{"formula": "Mo4InAlC2", "sg": "P-6m2", "xc": "LDA", "volume per atom [Å³/atom]": 13.5}
{"formula": "D019 Ir₃Mo", "xc": "MACE-MPA-0 (machine-learned potential)", "volume per atom [Å³/atom]": 14.5, "measured": "volume 14.29 Å³/atom (diffraction)"}